Computed values

At the r2SCAN level, orthorhombic Sr2Au3Zn2 intermetallic (Cmcm) (remark: metallic, and in good metals electrons carry most of the heat) shows a ratio of bulk to shear moduli (K/G) of 3.17, a P-wave velocity VP of 3.11 km/s, a transverse acoustic velocity of 1.47 km/s, a mean acoustic wave velocity of 1.65 km/s, a Debye characteristic temperature of 172 K and a minimum lattice thermal conductivity κ_min of 0.41 W m-1 K-1.
At the r2SCAN level, Y5Cu2Al (I4/mcm) shows a number of electrons in occupied 4d states per Y atom of 2.1, a normalized first moment of the occupied Y 4d projected density of states about EF of -1.45 eV, a number of electrons in occupied 3d states per Cu atom of 9.7, a normalized first moment of the occupied Cu 3d projected density of states about EF of -3.32 eV, a number of electrons in occupied 3p states per Al atom of 2.6 and a normalized first moment of the occupied Al 3p projected density of states about EF of -1.45 eV.
According to r2SCAN+rVV10, monoclinic InY4Te2Se (P2/m) has an E_f of -1.45 eV atom⁻¹.
At the r2SCAN level, monoclinic sodium manganese iron sulfide NaMnFeS3 (P2_1/m) shows a Vzz(Na) of 0.78 ×10²¹ V/m², an asymmetry parameter of the electric field gradient at Na of 0.71, a magnitude of e²qQ/h at the Na site of 1.97 MHz, a highest pure quadrupole resonance frequency of sodium of 1.06 MHz, a Vzz(Mn) of 1.21 ×10²¹ V/m² and an asymmetry parameter of the electric field gradient at Mn of 0.55.
At the r2SCAN level, VMn2Rh (P4/mmm) shows an average interband contribution to Im(ε) in the 800–2500 nm range of 23.
At the HSE06 level, Ra2NpPuO6 (Fm-3m) shows a computed Eg (direct) of 2.75 eV.
According to r2SCAN, Cu(O2)F (Pmn21) has an E_f of -0.76 eV atom⁻¹.
At the r2SCAN level, tetragonal scandium iron nickel carbide Sc2FeNiC (P4/mmm) shows an average interband contribution to Im(ε) in the 800–2500 nm range of 29.
At the r2SCAN+U level, monoclinic sodium iron titanium oxide NaFeTi3O8 (Cm) shows an E_above_hull of 1 meV per atom and a calculated density of 4.00 g cm⁻³. Experiment gives NaFeTi3O8 (freudenbergite, C2/m) a density of 3.97 g/cm³ (calculated from X-ray cell).
According to r2SCAN, the 121Sb Mössbauer spectrum of monoclinic VPb4Sb3O13 (Cm) has an average isomer shift relative to InSb of 7.82 mm/s.
At the r2SCAN level, wolframite-type indium vanadate shows an atomic volume of 11.0 A^3/atom. As measured, InVO4 (Cmcm) has a volume of 13.53 Å³/atom (diffraction).
At the r2SCAN level, orthorhombic Y3Pt3Al intermetallic (Cmcm) shows an imaginary dielectric function ε2 (interband only) at 0.5 eV of 80, an imaginary dielectric function ε2 (interband only) at 0.75 eV of 68, an imaginary dielectric function ε2 (interband only) at 1 eV of 40, an imaginary dielectric function ε2 (interband only) at 1.25 eV of 26, an imaginary dielectric function ε2 (interband only) at 1.5 eV of 20 and an imaginary dielectric function ε2 (interband only) at 2 eV of 15.